Simulation summary

Q: What does r²SCAN give for B1 cesium iodide?
A: The volumetric mass density is 3.643 g/cc, the mean distance to the closest neighbouring atom is 3.898 Å, the lattice parameter a is 7.795 Å and the ⟨d⟩ from the Cs site to its 6 NNs is 3.898 Å.
When it is measured, a = 7.66 Å (β, rock-salt). When CsI (CsCl type, Pm-3m) is measured, the density is 4.51 g/cm³.

Q: What does MACE-MPA-0 (machine-learned potential) give for KSrNbBiO6 (space group F-43m)?
A: The formation energy from the elements is -2.24 eV atom⁻¹.

Task: estimate the HSE06 result for LaYO3 (space group P3m1).
Answer: computed E_gap 5.50 eV

Q: What does r²SCAN give for cubic magnesium germanide?
A: The Poisson's ratio (Voigt–Reuss–Hill average) is 0.165, the longitudinal sound speed in the polycrystalline material is 6.242 km/s, the vt (polycrystal) is 3.953 km/s and the elastic Debye temperature θD is 465.7 K.
In the lab, it shows a Debye temperature of 363 K (300 K).

Task: estimate the SevenNet-0 (machine-learned potential) result for Th2S3-type Ti2O3 (space group Pnma) (+3% biaxial strain in the (001) plane).
Answer: average volume per atom 9.4 Å^3/atom
When unstrained Ti2O3 (R-3c) is measured, the volume is 10.44 Å³/atom (diffraction).

Task: estimate the LDA result for LiVNBr (space group P-6m2) (on the lattice of LiVNCl).
Answer: total magnetic moment per atom 0.09 μB/atom

Task: estimate the PBEsol result for CaCo2O4 (space group Fd-3m).
Answer: formation energy from the elements -1.65 eV atom⁻¹

Q: What does PBEsol give for WTi3Si4 (space group Pm) (+1% uniaxial strain along [100])?
A: The density of states within about 0.2 eV of the Fermi energy is 0.559 states/eV per atom, the energy relative to the unstrained structure is 1.208 meV atom⁻¹ and the longitudinal stress in uniaxial tension (+) or compression (−) is 2.798 GPa.

Task: estimate the PBEsol+SOC result for rock-salt yttrium monotelluride.
Answer: density of states within about 0.2 eV of the Fermi energy 0.583 states/eV per atom and average Fermi velocity 7.719 10⁵ m/s

Task: estimate the r²SCAN result for In4PAsSb2 (space group P3m1) (-0.75% biaxial strain in the (0001) plane).
Answer: strain perpendicular to the (0001) plane 0.385 %

Q: What does PET-OMat-S (machine-learned potential) give for PZT 50/50 (space group P4mm) (-2% biaxial strain in the (001) plane)?
A: The energy relative to the unstrained structure is 3.648 meV atom⁻¹ and the mean in-plane stress σ∥ (positive = tensile) is -1.730 GPa.

Task: estimate the LDA result for titanium vanadium chromium carbide (Ti4VCrC4) (space group C2/m) (-3.6% biaxial strain in the (001) plane).
Answer: lattice parameter a 14.34 Å, cell length b 2.858 Å, unit cell dimension c 4.942 Å, volumetric mass density 5.654 g/cc, mean distance to the closest neighbouring atom 2.018 Å and min. C–1NN distance 2.016 Å

Task: estimate the r²SCAN result for Fe3SO6 (space group R3) (at 15 GPa).
Answer: density of states within about 0.2 eV of the Fermi energy 0.660 states/eV per atom, spin polarization near the Fermi level -38.26 % and largest local magnetic moment (spin contribution) 3.840 μB

Task: estimate the PBE result for sodium carbide (space group I4_1/acd) (+1.5% biaxial strain in the (001) plane).
Answer: lattice parameter a 6.883 Å, unit cell dimension c 12.52 Å, volumetric mass density 1.567 g/cc, mean distance to the closest neighbouring atom 1.949 Å, min. C–1NN distance 1.264 Å and longest C–neighbour distance in the first coordination sphere 1.264 Å
Experiment gives unstrained NaC (I41/acd) a = 6.752, c = 12.637 Å (10 K, powder X-ray diffraction) and a density of 1.6 g/cm³ (X-ray).

Q: What does MACE-MPA-0 (machine-learned potential) give for lead zirconium titanium oxide (Pb3ZrTi2O9) (space group P4mm) (+0.75% biaxial strain in the (001) plane)?
A: The average volume per atom is 14.7 Å^3/atom.

Task: estimate the PET-OMat-S (machine-learned potential) result for In6NP3Sb2 (space group P3m1) (-2.4% uniaxial strain along [1-100]).
Answer: energy relative to the unstrained structure 2.628 meV atom⁻¹ and longitudinal stress in uniaxial tension (+) or compression (−) -1.270 GPa